DFT results

| compound | symmetry | case | method | remark | valence band maximum below the vacuum level [eV] | experiment |
|---|---|---|---|---|---|---|
| wurtzite InP | P63mc | (10-10) surface, 14.6 Å film | HSE06@PBE | - | 5.53 | InP (F-43m): ionisation energy = 5.75 eV |
| Sb2S3 | No. 166 | isolated sheet, 1L | r2SCAN+D4 | - | 5.94 | - |
| YTaO4 | No. 4 | (100) surface, t_film = 10.2 Å | DFT (PBEsol) | - | 6.81 | - |
| ordered AlSe0.5S0.5 | No. 160 | isolated sheet, number of layers: 2 | PBEsol+D3 | doubtful | 6.10 | - |
| SnTe2 | No. 205 | (001) surface, t_film = 14.9 Å | DFT (PBEsol) | - | 4.21 | - |
| ordered Al0.5Ga0.5N | No. 115 | (100) surface, t_film = 14.1 Å | DFT (PBE) | - | 5.59 | - |
| 2H-SiC | P63mc | (10-10) surface, 13.3 Å film, hydrogen-capped | DFT (PBEsol) | - | 4.92 | - |
| rocksalt SrO | No. 225 | (110) surface, t_film = 5.4 Å | DFT (r2SCAN) | - | 2.87 | - |
| InAlPAs | No. 160 | (11-20) surface, t_film = 8.1 Å | hybrid DFT (HSE06) | - | 5.71 | - |
| NaCoOTe | No. 160 | (11-20) surface, t_film = 9.8 Å | DFT (PBEsol) | doubtful: the cells may differ in a second way, such as a distortion that only some of them made, so their differences needn't come from the stated change | 4.11 | - |
| zinc-blende CdTe | F-43m | (110) surface, 11.7 Å film | DFT (LDA) | - | 5.46 | ionisation energy = 5.78 eV ((110) face) |
| ordered Sn0.5Ge0.5Te | - | isolated sheet | hybrid DFT (HSE06) | doubtful | 4.70 | - |
| ZrSe2 | No. 14 | (100) surface, t_film = 19.2 Å | DFT (PBEsol) | - | 5.55 | ZrSe2 (P-3m1): ionisation energy = 6.12 eV (single crystal, (001) face, photoemission) |
| hexagonal La2O3 | No. 164 | (10-11) surface, t_film = 8.9 Å | DFT (PBEsol) | - | 2.35 | - |
| NbSiC2 | No. 160 | (11-20) surface, t_film = 6.4 Å | DFT (r2SCAN) | - | 4.17 | - |
| Si3N4 | - | (0001) film, about 7 Å thick, with Sb for the outermost N | HSE06@PBE | - | 5.71 | - |
| ordered InP0.5Sb0.5 | No. 156 | (11-20) surface, t_film = 8.7 Å | DFT (PBE) | - | 4.93 | - |
| SnO2 | - | point defect P(O) in a sheet, 4.17% P substitution | DFT (r2SCAN) | doubtful | 7.53 | - |
| SnZnSe2 | R3m | sheet, 1 layer | PBE+D3(BJ) | doubtful | 5.29 | - |
| rock-salt PbTe | Fm-3m | (001) surface, 12.9 Å film | hybrid DFT (HSE06) | doubtful: the k-points may have missed a band edge, or a crossing of bands | 4.89 | PbTe (Fm-3m): ionisation energy = 5 eV (photoemission threshold) |
| ordered PdTe0.5Se1.5 | - | isolated sheet | DFT (PBE) | doubtful | 5.20 | - |
| BiSbTe3 | No. 160 | isolated sheet, 1L | PBE+D3(BJ) | - | 5.05 | - |
| K2Au2GeSe4 | - | (010) film, about 10 Å thick (on the ordered crystal's own axes), with S for the outermost Se | DFT (r2SCAN) | - | 5.34 | - |
| SnBiSbTe4 | No. 160 | isolated sheet, number of layers: 2 | rev-vdW-DF2 | doubtful | 4.96 | - |
| PtS2 | No. 164 | isolated sheet, number of layers: 3 | DFT (PBE) | - | 5.41 | - |
| InGaSeTe | No. 156 | isolated sheet, number of layers: 2 | DFT (LDA) | doubtful | 5.30 | - |
| zincblende InBi | - | (110) surface, t_film = 4.8 Å | DFT (PBE) | - | 4.36 | - |
| ordered Sn0.5Ge0.5 | No. 216 | (110) surface, H-capped slab of thickness 6.5 Å | DFT (LDA) | - | 4.75 | - |
| Sb2Se3 | - | point defect v(Se)[0] (3-fold site) in a sheet, cell size N_atoms = 35 | revPBE+D3(BJ) | - | 4.86 | - |
| ordered Cd0.5Zn0.5S | No. 156 | (11-20) surface, t_film = 5.9 Å | PBE0@PBE | - | 7.22 | - |
| Al2NP | P3m1 | (11-20) surface, 8.7 Å film | hybrid DFT (HSE06) | - | 5.54 | - |
| GaN | - | (10-10) film, about 14 Å thick | DFT (PBE) | - | 5.73 | - |